compound & space group & case & expt. & theory & remark & result \\
\hline
orthorhombic ordered Hf$_{0.6}$Ti$_{0.4}$N & No. 71 & - & - & MS2 & - & DOS near E$_F$ (about ±0.2 eV) 0.381 states/eV per atom \\
orthorhombic Nb1 O8 Ti1 V2 & No. 65 & - & - & vdW-DF-cx & - & magnetic moment per atom 0.25 μ_B/atom \\
cubic La$_2$O$_3$ & - & +2.4% isotropic strain within the (111) plane & La2O3 (C-form, Ia-3): optical gap = 5.6 eV (film, onset of strong absorption, UV absorption edge) & HSE06@PBE & - & calculated minimum direct energy gap 5.248 eV \\
rhombohedral BaTiO$_3$ & - & - & BaTiO3 (tetragonal, P4mm): formation enthalpy = -1641 kJ/mol & GGA-PBE & - & formation energy per atom -3.07 eV per atom \\
Co5PdNi4 & P3m1 & - & - & LDA & doubtful: it includes the strain energy of another functional's geometry & formation energy per atom 0.06 eV per atom \\
orthorhombic Nb3 W2 & No. 69 & +2% isotropic strain within the (001) plane & - & GGA-PBEsol & - & mean atomic volume 16.9 Å3/atom \\
cubic Bi1 Br6 Cs2 Li1 & No. 225 & - & - & SCAN & - & average electron effective mass 0.51 m_0 \\
trigonal Ir1 Ni2 Pt1 Si2 & No. 156 & - & - & GGA-PBE & - & DOS near E$_F$ (about ±0.2 eV) 0.436 states/eV per atom \\
rhombohedral ordered InSe$_{0.75}$S$_{0.25}$ & No. 160 & - & - & PBEsol+D3 & - & formation energy per atom -0.55 eV per atom \\
orthorhombic Fe2 Mn1 Pd4 Pt5 & No. 25 & +2% [010] uniaxial strain & - & CHGNet 0.3.0 (machine-learned potential) & - & mean atomic volume 14.9 Å3/atom \\
KLiMn3O6 & C2 & - & - & GGA-PBEsol & - & largest single-site spin moment (m$_{max}$) 3.543 μ_B \\
rock-salt PbTe & No. 225 & +0.8% isotropic strain within the (111) plane & unstrained PbTe (Fm-3m): volume = 33.36 Å³/atom (120 K, diffraction) & LDA & - & mean atomic volume 32.8 Å3/atom \\
hexagonal ordered InSe$_{0.5}$S$_{0.5}$ & No. 187 & - & - & r2SCAN+D3(BJ) & - & average electron effective mass 0.15 m_0 \\
tetragonal Mg1 O4 S1 & No. 82 & - & - & HSE06@PBE & - & calculated energy gap 7.45 eV \\
tetragonal Mg3 S2 Se1 & No. 119 & - & - & HSEsol & - & calculated energy gap 3.89 eV \\
TlCu7O4 & C2/m & - & - & MACE-MPA-0 (machine-learned potential) & without LO-TO splitting & ω$_{max}$(Γ) 644 1/cm \\
4H-SiC & P63mc & +3% uniaxial strain along [0001] & unstrained SiC (24-layer polytype, R3m): volume = 10.37 Å³/atom (diffraction) & r²SCAN & - & mean atomic volume 10.6 Å3/atom \\
trigonal ordered Cd$_{0.75}$Hg$_{0.25}$S & No. 156 & +1% [11$\bar{2}$0] uniaxial strain & - & r²SCAN & - & lattice parameter a 4.172 Å; c-axis lattice parameter 13.55 Å; mass per unit volume 5.377 g/cm^3; ⟨d$_{NN}$⟩ 2.552 Å; minimum first-shell coordination distance d$_{min}$ of Hg 2.566 Å; longest Hg–neighbour distance in the first coordination sphere 2.575 Å \\
monoclinic ordered GeS$_{0.4}$Se$_{0.6}$ & No. 12 & - & - & GGA-PBEsol & - & mean atomic volume 20.4 Å3/atom \\
Li3Co2VO6 & C2/m & -3% uniaxial strain along [010], other dimensions held & - & SevenNet-l3i5 (machine-learned potential) & - & strain energy E$_s$ 5.064 meV atom⁻¹; σ$_{uniaxial}$ (tensile > 0) -6.466 GPa \\
chalcopyrite CuAlTe$_2$ & - & +2.4% [110] uniaxial strain & - & SevenNet-l3i5 (machine-learned potential) & without LO-TO splitting & ω$_{max}$(Γ) 301 1/cm \\
hexagonal Mo1 Se2 Te2 W1 & No. 187 & - & - & MACE-MPA-0+D3(BJ) (machine-learned potential) & without LO-TO splitting & ω$_{max}$(Γ) 316 1/cm \\
rhombohedral Bi1 Sb3 Se3 Te3 & No. 160 & +1.6% [100] uniaxial strain & - & PET-MAD-S 1.6+D3(BJ) (machine-learned potential) & - & mean atomic volume 30.5 Å3/atom \\
tetragonal Ba2 O6 Ti1 Zr1 & No. 99 & pressurized to 6 GPa & - & GGA-PBE & doubtful: it includes the strain energy of another functional's geometry & enthalpy difference with respect to the Pmm2 structure -8.15 meV atom⁻¹ \\
orthorhombic Ag1 K2 Sb1 & No. 63 & - & - & mBJ & - & directionally averaged hole effective mass (harmonic mean) 2.113 m_0 \\
rhombohedral Ge3 Pt1 S1 Se3 & No. 160 & - & - & SevenNet-0 (machine-learned potential) & doubtful: it relaxed to a cell whose proportions differ from the given one's by over 8% & formation energy per atom -0.23 eV per atom \\
rhombohedral Co1 Mn1 Nb2 Sb2 & No. 160 & +1.5% [11$\bar{2}$0] uniaxial strain & - & SevenNet-0 (machine-learned potential) & - & mean atomic volume 17.9 Å3/atom \\
rhombohedral Cu3 Na1 O1 S1 & No. 160 & - & - & MACE-MPA-0 (machine-learned potential) & - & lowest zone-center optical phonon frequency (negative if imaginary) 45.64 1/cm \\
orthorhombic ordered ZnSe$_{0.5}$Te$_{0.5}$ & No. 31 & - & - & PBE+D3(BJ) & - & mean atomic volume 25.7 Å3/atom \\
monoclinic C3 Ge5 Si8 & No. 6 & pressurized to 8 GPa & - & SCAN & - & DOS near E$_F$ (about ±0.4 eV) 0.119 states/eV per atom \\
monoclinic Bi2 Mg1 O6 Sn1 & No. 8 & pressurized to 2.5 GPa & - & GGA-PBE & - & mean atomic volume 14.0 Å3/atom \\
monoclinic B1 N3 Sc1 Y1 & No. 12 & - & - & optB88-vdW & doubtful: it includes the strain energy of another functional's geometry & formation energy per atom -1.64 eV per atom \\